compound  symmetry  theory  result  measured
Ag2PtF6  R-3  r2SCAN and r2SCAN+rVV10  electronic part of the relative permittivity (εel) 3.19; ionic part of the relative permittivity 2.89; index of refraction 1.79; Δn 0.142; electronic zero-frequency reflectivity R(0) 0.079; electronic polarizability 12.3 Å³ per formula unit  -
Be(H2PO2)2 (beryllium hypophosphite)  P41212  HSE06  electronic part of the relative permittivity (εel) 2.41; index of refraction 1.55; Δn 0.018; electronic zero-frequency reflectivity R(0) 0.047; electronic polarizability 9.06 Å³ per formula unit  -
Ag1 P1 Pt1 S2  Cmc21  HSE06  electronic part of the relative permittivity (εel) 11.6; index of refraction 3.41; Δn 0.287; electronic zero-frequency reflectivity R(0) 0.299; electronic polarizability 17.1 Å³ per formula unit  -
Ba2 Ni1 O6 Pt1  P-3m1  HSE06  electronic part of the relative permittivity (εel) 4.86; index of refraction 2.20; Δn 0.602; electronic zero-frequency reflectivity R(0) 0.141; electronic polarizability 19.2 Å³ per formula unit  -
Ag3PO4 (silver phosphate)  Pmn21  r2SCAN  electronic part of the relative permittivity (εel) 4.03; ionic part of the relative permittivity 6.43; index of refraction 2.01; Δn 0.040; electronic zero-frequency reflectivity R(0) 0.112; electronic polarizability 13.5 Å³ per formula unit  Ag3PO4 (P-43n): refractive index 1.975 (powder, at 589 nm, grain immersion in index oils)
Bi2(SeO3)3 (bismuth selenite)  P21/c  HSE06  electronic part of the relative permittivity (εel) 3.99; index of refraction 2.00; Δn 0.053; electronic zero-frequency reflectivity R(0) 0.111; electronic polarizability 26.0 Å³ per formula unit  -
Pb3FeF9·H2O  P-1  HSE06  electronic part of the relative permittivity (εel) 2.97; index of refraction 1.72; Δn 0.019; electronic zero-frequency reflectivity R(0) 0.071; electronic polarizability 20.3 Å³ per formula unit  -
Au1 Ba2 N1  R-3m  HSE06  electronic part of the relative permittivity (εel) 9.41; index of refraction 3.07; Δn 0.064; electronic zero-frequency reflectivity R(0) 0.258; electronic polarizability 19.4 Å³ per formula unit  -
Mg3 Mn2 O8  Cmce  r2SCAN+U and HSE06  electronic part of the relative permittivity (εel) 3.81; ionic part of the relative permittivity 6.60; index of refraction 1.95; Δn 0.034; electronic zero-frequency reflectivity R(0) 0.104; electronic polarizability 16.2 Å³ per formula unit  -
Cu1 S1 Sc1 Se1  C2/m  HSE06  electronic part of the relative permittivity (εel) 7.96; index of refraction 2.82; Δn 0.073; electronic zero-frequency reflectivity R(0) 0.227; electronic polarizability 13.1 Å³ per formula unit  -
As2 Cu4 O9  P-1  r2SCAN and HSE06  electronic part of the relative permittivity (εel) 3.65; ionic part of the relative permittivity 5.93; index of refraction 1.91; Δn 0.131; electronic zero-frequency reflectivity R(0) 0.098; electronic polarizability 20.3 Å³ per formula unit  -
F4 Fe1 Mn1  Pnc2  HSE06  electronic part of the relative permittivity (εel) 2.36; index of refraction 1.54; Δn 0.015; electronic zero-frequency reflectivity R(0) 0.045; electronic polarizability 5.64 Å³ per formula unit  -
Ca2 In1 Mo1 O6  P21/c  HSE06  electronic part of the relative permittivity (εel) 4.47; index of refraction 2.11; Δn 0.044; electronic zero-frequency reflectivity R(0) 0.128; electronic polarizability 15.8 Å³ per formula unit  -
Tl2HgSiSe4  I-42m  r2SCAN and r2SCAN+rVV10  electronic part of the relative permittivity (εel) 8.63; ionic part of the relative permittivity 16.2; index of refraction 2.94; Δn 0.192; electronic zero-frequency reflectivity R(0) 0.242; electronic polarizability 36.7 Å³ per formula unit  -
LaAgOS (lanthanum silver oxysulfide)  P4/nmm  r2SCAN  electronic part of the relative permittivity (εel) 6.25; ionic part of the relative permittivity 20.2; index of refraction 2.50; Δn 0.079; electronic zero-frequency reflectivity R(0) 0.184; electronic polarizability 11.4 Å³ per formula unit  -
Mn2ZrF8·6H2O  C2/c  HSE06  electronic part of the relative permittivity (εel) 2.25; index of refraction 1.50; Δn 0.017; electronic zero-frequency reflectivity R(0) 0.040; electronic polarizability 18.3 Å³ per formula unit  -